First-principles data

DFT-HSE06 run on monoclinic KAu(IO₃)₄ [C2] finished: calculated Eg (direct) = 3.78 eV
DFT-HSE06 run on tetragonal BaLa₂S₄ (barium lanthanum sulfide) [I-42d] finished: calculated Eg (direct) = 3.07 eV
DFT-HSE06 run on TlSmSe2 [R-3m] (remark: 4f levels left out) finished: calculated Eg (direct) = 2.47 eV
DFT-HSE06 run on K8Li6Be6GeF30 [P3] finished: calculated Eg (direct) = 8.80 eV
DFT-HSE06 run on orthorhombic KCuZrS₃ (potassium copper zirconium sulfide) [Cmcm] finished: calculated Eg (direct) = 1.52 eV; vs experiment: band gap 1.4 eV (powder, diffuse reflectance)
DFT-HSE06 run on Sr2ThMn2As4 [R-3m] finished: calculated Eg (direct) = 1.65 eV
DFT-HSE06 run on rhombohedral Ag₃PbSI₃ [R3m] finished: calculated Eg (direct) = 1.90 eV
DFT-HSE06 run on hexagonal LiBaAs (lithium barium arsenide) [P-6m2] finished: calculated Eg (direct) = 1.22 eV